Computed values

compound	space group	system	theory	remark	result	lab value
B1 Ba1 H1 Si1	P3m1, no. 156	-	PBEsol	-	lowest Γ-point phonon frequency excluding acoustic modes (imaginary reported as negative) 174.3 cm-1	-
NaFeN	P63mc	+1% biaxial strain in the (10-10) plane, other dimensions held	PET-OMat-S+D3(BJ) (machine-learned potential)	-	lowest Γ-point phonon frequency excluding acoustic modes (imaginary reported as negative) 51.72 cm-1	-
C1 Cr1 N2 W2	Amm2, no. 38	-	LDA	-	volume per atom 9.3 Å^3/atom	-
LaYAl2O6 (lanthanum yttrium aluminum oxide)	I-42m, no. 121	under biaxial strain of -3% in the (001) plane, other dimensions fixed	optB86b-vdW	-	electron effective mass 0.64 m_0	-
Nb1 S1 Se1	P-3m1, no. 164	-	optB88-vdW	-	formation energy from the elements -1.07 eV per atom	-
Zn2SeTe	P3m1	+1% biaxial strain in the (10-10) plane	PBE	-	volume per atom 26.9 Å^3/atom	-
ordered Pt2Ge0.5Si0.5	C2/m, no. 12	-	LDA	-	density of states within about 0.4 eV of the Fermi energy 0.358 states/eV per atom	-
Cu3PSb	Pmm2	-	PET-OMat-S (machine-learned potential)	without LO-TO splitting	highest-frequency Γ mode without LO–TO splitting 340 cm-1	-
ScInGa2O6	R3	-	PBE	-	low-frequency dielectric constant 17.4	-
As1 Hg3 P1	P-6m2, no. 187	in the unit cell of Cd3PAs	PW91	-	density of states within about 0.2 eV of the Fermi energy 0.266 states/eV per atom	-
LiIr	P-6m2	-	revTPSS	doubtful	Fermi velocity averaged over the Fermi surface 4.853 10⁵ m/s	-
Li8HfO6 (lithium hafnium oxide)	R-3, no. 148	under biaxial strain of +1.6% in the (0001) plane, other dimensions fixed	HSE06@PBE	-	calculated band gap 7.12 eV	-
B1 C1 Zr2	P4/mmm, no. 123	in the unit cell of Zr2CN	MACE-MPA-0 (machine-learned potential)	-	B_0 305 GPa	-
TaTi3Si3Ge	Pmm2	+2.4% biaxial strain in the (001) plane	MACE-MPA-0 (machine-learned potential)	-	volume per atom 15.6 Å^3/atom	-
CdMg4SSe4	Imm2	-	PBEsol	-	B_0 50 GPa	-
GaS (gallium sulfide)	P63mc, no. 186	-	r²SCAN+D3(BJ)-ATM	-	lowest Γ-point phonon frequency excluding acoustic modes (imaginary reported as negative) 14.64 cm-1; average high-frequency dielectric constant 5.822; isotropically averaged refractive index n(λ → ∞) 2.413	GaS (P63/mmc): refractive index = 2.715 (at 633 nm); GaS (hexagonal, P63/mmc): electronic permittivity = 5.3 (along c)
MgCo6P4	P-6m2	-	PBEsol	-	volume per atom 11.0 Å^3/atom	volume = 11.62 Å³/atom (diffraction)
Na5Mn6O12 (sodium manganese oxide)	P1, no. 1	-	PBE+U	-	largest local magnetic moment (spin contribution) 3.880 Bohr magnetons	-
Pb2TlTaO6 (lead thallium tantalum oxide)	Fm-3m, no. 225	-	PW91	doubtful	directional harmonic mean hole mass ⟨1/m_h*⟩⁻¹ 0.638 m_0	-
CuScO2 (copper scandium oxide)	R3m, no. 160	-	SevenNet-l3i5 (machine-learned potential)	-	formation energy from the elements -2.05 eV per atom	-
Ba2YNbO6 (barium yttrium niobium oxide)	Fm-3m, no. 225	+1.5% biaxial strain parallel to (001)	GW (G0W0@PBE)	-	calculated minimum vertical band gap 4.384 eV	unstrained Ba2YNbO6 (Fm-3m): band gap = 3.8 eV (powder, diffuse reflectance)
spinel Co2SiO4	-	+0.8% biaxial strain parallel to (110)	rigid-ion Morse (force field)	-	energy relative to the unstrained structure 1.281 meV per atom; mean in-plane stress σ_∥ (positive = tensile) 2.625 GPa	-
Ti3Nb	Pm-3m	-	PBE	-	volume per atom 17.6 Å^3/atom	-
TeMoO6	I4/m	-	PBE	-	volume per atom 13.4 Å^3/atom	-
Hf3 N6 Nb2 Si1	P-3m1, no. 164	-	MACE-MPA-0 (machine-learned potential)	-	formation energy from the elements -1.17 eV per atom	-
ordered GaTe0.25Se0.75	P3m1, no. 156	ε = +2.25% along [11-20], all other strain components zero	HSE06@PBE	doubtful: the step to a band edge, which was taken from another method's bands, may not hold here	calculated minimum vertical band gap 0.485 eV	-
Mo3WS8	Imm2	+1% uniaxial strain along [100]	LDA	-	directional harmonic mean hole mass ⟨1/m_h*⟩⁻¹ 0.626 m_0; energy relative to the unstrained structure 1.232 meV per atom; σ_uniaxial (tensile > 0) 2.277 GPa	-
Co2Si	Pnma	-	PBEsol	-	density of states within about 0.4 eV of the Fermi energy 0.966 states/eV per atom; spin polarization ratio near the Fermi energy -5.13 %; largest local magnetic moment (spin contribution) 0.297 Bohr magnetons	-
Ba2TiSnO6	P4/mmm	-	PBE	-	calculated band gap 2.22 eV	-
LiInTe2 (lithium indium telluride)	P3m1, no. 156	-	PET-MAD-S 1.6 (machine-learned potential)	-	volume per atom 32.8 Å^3/atom	-
Ru11Mo	Pmm2	+3% uniaxial strain along [100], other dimensions held	MS2	-	density of states within about 0.4 eV of the Fermi energy 0.822 states/eV per atom; energy relative to the unstrained structure 21.05 meV per atom; σ_uniaxial (tensile > 0) 15.93 GPa	-
RuPt intermetallic	P4/mmm, no. 123	-0.8% biaxial strain parallel to (001)	PBEsol	-	lowest Γ-point phonon frequency excluding acoustic modes (imaginary reported as negative) 163.2 cm-1	-